Simulation summary

Task: estimate the r²SCAN+D4 result for B1 CTa.
Answer: C33 764 GPa, C44 193 GPa and C66 193 GPa
Experimentally, it has a C44 of 190 GPa (B1, single crystal, neutron data).

Q: What does rev-vdW-DF2 give for body-centered cubic K?
A: The C33 is 4.2 GPa, the C44 is 2.7 GPa and the C66 is 2.7 GPa.
When it is measured, the C44 is 1.88 GPa (single crystal).

Task: estimate the r²SCAN+D4 result for alpha-BiB3O6 in C2.
Answer: C33 136 GPa, C44 18.6 GPa and C66 76.1 GPa

Task: estimate the MS2 result for rocksalt PbSe.
Answer: C33 137 GPa, C44 17.2 GPa and C66 17.2 GPa
In the lab, PbSe (Fm-3m) shows a C44 of 16 GPa (cubic).

Task: estimate the SCAN result for B₆Ba in Pm-3m, #221.
Answer: C33 406 GPa, C44 116 GPa and C66 116 GPa

Task: estimate the HSE06+D3 result for hcp Cd in P6₃/mmc, #194.
Answer: C33 67.8 GPa, C44 30.6 GPa and C66 51.3 GPa
When it is measured, the C33 is 51.3 GPa (hexagonal, single crystal, 293 K, isothermal), the C44 is 19.85 GPa (single crystal, 300 K) and the C66 is 37.74 GPa (single crystal, 300 K).

Task: estimate the r²SCAN0 result for cubic KO₃Ta.
Answer: C33 496 GPa, C44 116 GPa and C66 116 GPa
In experiments on KO3Ta (Pm-3m), the C44 is 109 GPa (at room temperature).

Task: estimate the LAK result for α-MoSi₂ in I4/mmm, #139.
Answer: C33 535 GPa, C44 207 GPa and C66 197 GPa
Experimentally, it has a C33 of 514.5 GPa, a C44 of 204.2 GPa and a C66 of 193.6 GPa.